Simulation summary

According to MACE-MPA-0 (machine-learned potential), wurtzite ZnS (-1.2% equibiaxial strain in (0001)) has a volume of 19.9 Å³ per atom. When unstrained ZnS (P63mc) is measured, the volume is 19.81 Å³/atom (diffraction).
At the GW (G0W0 from PBE) level, orthorhombic GeS (space group Pnma) shows a computed smallest direct gap of 1.536 eV. Experiment gives it a smallest direct gap of 1.59 eV (single crystal, 295 K, photoreflectance).
According to PBEsol, Ga2PSb (space group P3m1, #156) has an elastic Debye temperature of 306.4 K.
According to PBEsol, Al3Ga4P7 (space group R3m, #160) has a density of 3.375 g/cm³, a mean distance to the nearest neighbour of 2.359 Å, a lattice constant a of 3.856 Å, a lattice constant c of 66.09 Å and a mean distance from the P site to its 4 nearest neighbours of 2.361 Å.